Simulation summary

PdS6Br2 (P-1, #2), +0.5% strain applied along the [001] axis
functional: DFT-LDA
calculated minimum direct band gap: 0.819 eV

Mo3S4Se2 (Cm, #8)
functional: evGW0@PBEsol
calculated minimum direct band gap: 1.737 eV

Mg2Na2AsP (P-4m2, #115)
functional: GGA-PBEsol
calculated minimum direct band gap: 1.178 eV

LiZrIrSn (F-43m)
functional: r²SCAN
calculated minimum direct band gap: 2.215 eV

half-Heusler hafnium nickel stannide
functional: r²SCAN
calculated minimum direct band gap: 1.390 eV

BeO (P42/mnm)
functional: r²SCANh
calculated minimum direct band gap: 9.079 eV
lab value: BeO (wurtzite, P63mc): band gap 10.59 eV

SnIn2Si3O11 (P1, #1)
functional: TASK
calculated minimum direct band gap: 3.969 eV

HgCs2Se2 (C2/m, #12), under biaxial strain of +2.4% in the (001) plane, other dimensions fixed
functional: HSEsol
calculated minimum direct band gap: 2.484 eV
lab value: unstrained HgCs2Se2 (Pbam): optical gap 2.9 eV (powder, diffuse reflectance onset)

tetrabromomethane (I-42m, #121), at 2 gigapascals
functional: r²SCAN
calculated minimum direct band gap: 2.898 eV

GaAuBrI3 (P1, #1)
functional: optB88-vdW
calculated minimum direct band gap: 1.802 eV

MgSr2BN3 (P4/mmm, #123)
functional: GGA-PBEsol
calculated minimum direct band gap: 0.901 eV

beta-Li3N (P63/mmc)
functional: GGA-PBEsol
calculated minimum direct band gap: 2.143 eV

NbTaK2O6 (P4/mmm, #123)
functional: r²SCAN
calculated minimum direct band gap: 2.400 eV

C10H8I2N2Pt (C2/c), at 1 GPa
functional: HSE06+D3
calculated minimum direct band gap: 2.521 eV

BiIn5Se9 (Cm, #8)
functional: HSE06+D3(BJ)
calculated minimum direct band gap: 1.835 eV

Pb3SnS4 (C2/c), -0.5% uniaxial strain along [001]
functional: HSE
calculated minimum direct band gap: 0.483 eV
strain energy per atom: 0.146 meV atom⁻¹
axial stress under uniaxial loading (tensile positive): -0.349 GPa

AgCNS (C2/c, #15), +4.5% shear deformation between [100] and [010]
functional: GW (G0W0@r²SCAN)
calculated minimum direct band gap: 4.085 eV

WMg3N4 (C2/m, #12)
functional: RS-DDH
calculated minimum direct band gap: 4.042 eV

BrI (Cmcm)
functional: optPBE-vdW
remark: doubtful: it relaxed to a cell whose proportions differ from the given one's by over 8%
calculated minimum direct band gap: 1.272 eV

SnZrSi2O8 (I-4, #82), +1.5% biaxial strain parallel to (001)
functional: HSE
calculated minimum direct band gap: 4.622 eV
median optical transition energy: 11.34 eV

C4H7BrINTe2 (Cc, #9), at 3 gigapascals
functional: DD-r²SCANH
calculated minimum direct band gap: 2.993 eV

tetragonal perovskite barium titanium oxide
functional: MN15
calculated minimum direct band gap: 5.458 eV
median optical transition energy: 10.61 eV
lab value: smallest direct gap 3.13 eV (tetragonal, single crystal, 298 K, from k^2 extrapolation, optical absorption edge)

stillwellite-type lead borophosphate
functional: r²SCANh
calculated minimum direct band gap: 5.984 eV

VAgF6 (R-3, #148)
functional: LAK
calculated minimum direct band gap: 1.103 eV

rock-salt CdS (Fm-3m)
functional: GGA-PBEsol
remark: doubtful: the gap is so narrow that the bands may be crossed or inverted
calculated minimum direct band gap: 1.823 eV
lab value: CdS (P63mc): band gap 2.5 eV

BaTi2O5 (Pnma), -0.8% uniaxial strain along [010]
functional: B1WC
calculated minimum direct band gap: 4.528 eV

Ta2Mg2SrO8 (R3m, #160), constrained to the SrMg2V2O8 lattice
functional: r²SCAN+rVV10
calculated minimum direct band gap: 4.150 eV

ZrSnTiS3Se3 (R3, #146)
functional: SCAN0
calculated minimum direct band gap: 2.195 eV

copper monochloride (F-43m, #216), constrained to the CuBr lattice
functional: PBE0
calculated minimum direct band gap: 2.147 eV
lab value: unstrained CuCl (F-43m): band gap 3.4 eV (direct)

CdYAsO (P4/nmm, #129), constrained to the YZnAsO lattice
functional: DFT-LDA
calculated minimum direct band gap: 1.085 eV

C7H10O5 (P2_1, #4), at 6 gigapascals
functional: DD-r²SCANH
calculated minimum direct band gap: 8.452 eV

Mn2CaK2Te4 (Cm, #8)
functional: r²SCAN
calculated minimum direct band gap: 2.078 eV